First-principles data

formula; space group; system; method; binding energy of the lowest direct exciton [eV]; energy of the lowest bright exciton [eV]; refractive index at 589 nm with excitons; experimental value
α-CO; P213; at 0.5 GPa; HSE06+BSE; 4.208; 3.717; 1.529; CO (P213): refractive index 1.3 (film, at 632.8 nm, 20 K, laser interferometry)